W5Ge3 in P63/mcm, +0.75% biaxial strain in the (0001) plane; DFT (PBEsol); volume 15.2 A^3/atom
yavapaiite-type MoBaP2O8, (001) plane strained biaxially by +2%; PET-OMat-S (machine-learned potential); volume 15.3 A^3/atom; vs experiment: unstrained MoBaP2O8 (C2/m): volume 14.06 Å³/atom (diffraction)